Ca(H2PO4)2·H2O (P-1): theory against experiment

Formation energy. Calculations give -1.909 eV/atom with HSE06+D3 and -1.944 eV/atom with r2SCAN+rVV10. In the lab it is -3409.7 kJ/mol for Ca(H2PO4)2(H2O), or -1.9633 eV/atom (formation enthalpy, single crystal, 298 K).

Volume. Calculations give 10.22 Å³/atom with HSE06+D3 and 10.18 Å³/atom with r2SCAN+rVV10. In the lab it is 10.47 Å³/atom (diffraction).

Density. Calculations give 2.28 g/cm³ with HSE06+D3 and 2.29 g/cm³ with r2SCAN+rVV10. Measurements give 2.22 g/cm³ (288 to 298 K).